Computed values

PdCu4Ga (space group No. 216); DFT (PBEsol); electronic DOS in a window of about ±0.2 eV centered on the Fermi energy: 0.345 states/eV per atom
AuRh7 (space group No. 225), -2.4% uniaxial strain along [110]; GFN1-xTB (tight binding); strain energy per atom: 4.259 meV atom⁻¹; σ (uniaxial, tension positive): -4.423 GPa
EuCuAs (space group I41md); HSE06 hybrid DFT; electronic DOS in a window of about ±0.2 eV centered on the Fermi energy: 0.092 states/eV per atom; spin polarization ratio near the Fermi energy: 99.28 %; largest single-site spin moment (m_max): 6.689 Bohr magnetons [experiment: EuCuAs (P63/mmc): ordered moment = 6.95 μB (for Eu, at 1.5 K, by neutron diffraction, on a powder)]
Li8Se3SO16 (space group No. 3); r2SCAN meta-GGA (remark: doubtful); directionally averaged hole effective mass (harmonic mean): 8.040 m₀
Co2NiAl (space group P4/mmm); MACE-MPA-0 (machine-learned potential); cell volume per atom: 11.3 Å3/atom
Lu4SbSe3 (space group No. 139); HSE06 hybrid DFT; lowest zone-centre optic mode frequency (negative when imaginary): 42.58 1/cm
In2GaP2As (space group Immm), at 5 GPa; r2SCAN meta-GGA; reflectance at 589 nm: 46.57 %; 589 nm refractive index: 4.700; 193 nm refractive index: 1.032; optical constant k at λ = 193 nm: 1.967
TiSn2S3Se3 (space group No. 146), +2% uniaxial strain along [11-20]; r²SCAN+D3(BJ); strain energy per atom: 2.750 meV atom⁻¹; σ (uniaxial, tension positive): 1.921 GPa
Bi2O2Se (space group No. 139), +1.5% uniaxial strain along [100]; r²SCAN0; calculated direct gap Eg,dir: 2.952 eV; strain energy per atom: 1.751 meV atom⁻¹; σ (uniaxial, tension positive): 2.071 GPa
Li8SnSiO8 (space group No. 38); HSE06 hybrid DFT; cell volume per atom: 9.7 Å3/atom
beta1-Cu3Al (space group No. 225), +0.5% uniaxial strain along [111]; MS1; cell volume per atom: 12.0 Å3/atom
gamma-SeO2 (space group Pmc21), -3% biaxial strain in the (001) plane; r²SCAN+D3(BJ); unit-cell edge length a: 4.931 Å; unit cell dimension b: 4.355 Å; cell length c: 15.20 Å; density ρ: 4.516 g/cm3; average nearest-neighbour interatomic distance: 1.690 Å; distance from oxygen to the closest atom in its first coordination shell: 1.636 Å [experiment: unstrained SeO2 (selenolite, tetragonal, P42/mbc): density = 4.161 g/cm³ (299 K, X-ray diffraction)]